PBE predicts that PbCdNa$_2$ (F$\bar{4}$3m) has a ΔE$_f$ of -0.16 eV per atom. PET-MAD-S 1.6 (machine-learned potential) predicts that a two-dimensional (2D) nanosheet of WNbSe$_4$ (C2/m) (1 layer) (remark: doubtful: it includes the strain energy of another functional's geometry) has a ΔE$_f$ of -0.78 eV per atom. r2SCAN gives Sn$_3$Mg$_4$SiN$_8$ (P3m1) a ΔE$_f$ of -0.53 eV per atom. LDA gives Sn$_8$CuAu (C222) (remark: doubtful: it includes the strain energy of another functional's geometry) a ΔE$_f$ of -0.05 eV per atom. MACE-MPA-0 (machine-learned potential) gives HfTa2Mo2C5 (C2/m) a ΔE$_f$ of -0.46 eV per atom. LDA predicts that a two-dimensional (2D) nanosheet of SnHfS$_2$Se$_2$ (P2/m) (1 layer) (remark: doubtful: it includes the strain energy of another functional's geometry) has a ΔE$_f$ of -0.84 eV per atom. MACE-MPA-0 (machine-learned potential) gives ordered Hf$_{0.5}$Ti$_{0.5}$Ge (Amm2) (remark: doubtful) a ΔE$_f$ of -0.46 eV per atom. PBE+D3(BJ) gives a sheet of FeS (P4/nmm) (1 layer) a ΔE$_f$ of -0.50 eV per atom. PBE predicts that In$_2$Al$_2$Sb$_3$As (Cmm2) has a ΔE$_f$ of -0.19 eV per atom. PET-MAD-S 1.6+D3(BJ) (machine-learned potential) gives ZrHf$_3$SSe$_7$ (Cm) a ΔE$_f$ of -1.60 eV per atom. PBE+D3(BJ) predicts that a two-dimensional (2D) nanosheet of ZnSn$_3$O$_4$ (I4mm) (1 layer) has a ΔE$_f$ of -1.16 eV per atom. LDA predicts that YKC$_4$ (C2/m) (remark: doubtful: it includes the strain energy of another functional's geometry) has a ΔE$_f$ of 0.31 eV per atom. PBEsol predicts that In$_4$CdMgO$_8$ (F$\bar{4}$3m) has a ΔE$_f$ of -1.71 eV per atom. PBEsol predicts that AuCu3-type Sn$_3$Y (Pm$\bar{3}$m) has a ΔE$_f$ of -0.52 eV per atom. Experimentally, it has a formation enthalpy of -209.2 kJ/mol (calorimetry). PBEsol predicts that PbSnAl$_2$Y$_4$Si$_4$ (P$\bar{1}$) has a ΔE$_f$ of -0.55 eV per atom. PET-OMAD-S+D3(BJ) (machine-learned potential) gives In$_2$SSe$_2$ (Cm) a ΔE$_f$ of -0.53 eV per atom.